First-principles data

Formula & Space group & System & expt. & Functional & Remark & Result \\
\hline
BeZnS2 & P-4m2 & - & - & LDA & without LO-TO splitting & highest zone-center phonon 579 cm-1 \\
zincblende boron nitride & - & +3% (110) biaxial strain, out-of-plane dimension fixed & BN (hexagonal (layered), P63/mmc): smallest direct gap 6.42 eV (film, 300 K, photocurrent excitation spectroscopy) & GW (G0W0@PBE) & - & calculated smallest direct gap 10.16 eV \\
defect chalcopyrite cadmium indium telluride & - & - & band gap 1.26 eV & LDA & - & calculated band gap 0.7 eV \\
K3LiI4 & Pm-3m & - & - & GGA-PBEsol & - & density 3.304 g/cm³; mean distance to the nearest neighbour 3.411 Å; lattice constant a 6.822 Å; mean distance from K to its 6 nearest neighbours 3.411 Å; mean distance from Li to its 6 nearest neighbours 3.411 Å \\
barium silicide & P3̄m1 & in the CaSi₂ lattice & - & GGA-PBEsol & - & density of states within about 0.2 eV of the Fermi level 0.350 states/eV per atom; mean Fermi velocity 5.990 10⁵ m/s; Drude plasma energy (mean over directions) 4.499 eV; Drude plasma energy (along c) 3.701 eV; resistivity times mean free path, ρλ (mean over directions) 17.56 10⁻¹⁶ Ω m²; resistivity times mean free path, ρλ (in the basal plane) 15.57 10⁻¹⁶ Ω m² \\
hexagonal diamond elemental silicon & P6₃/mmc & - & Si (diamond, Fd-3m): thermal conductivity 1.5 W/(cm K), or 150 W/(m K), thermal conductivity 1.45 W/(cm K) (300 K); Si (fcc, Fd-3m): thermal conductivity 148 W/(m K) (298 K) & GGA-PBEsol & - & lowest optical phonon at the zone centre (negative if imaginary) 93.43 cm⁻¹; mean lattice thermal conductivity at 300 K 95.82 W/(m K); lattice thermal conductivity across the c axis at 300 K 101.4 W/(m K); lattice thermal conductivity along the c axis at 300 K 84.66 W/(m K); mean lattice thermal conductivity at 300 K with a single isotope of each element 100.3 W/(m K) \\
calcite-type aluminium orthoborate & - & - & - & PET-OMAD-S (machine-learned potential) & - & shear modulus (Hill average) 133.2 GPa; Young's modulus (Hill average) 328.3 GPa; elastic constant C11 493.2 GPa; elastic constant C12 143.2 GPa; elastic constant C13 85.54 GPa; elastic constant C33 295.3 GPa \\
TiNbCN & I4₁md & - & - & LDA & - & formation energy -1.3 eV/atom \\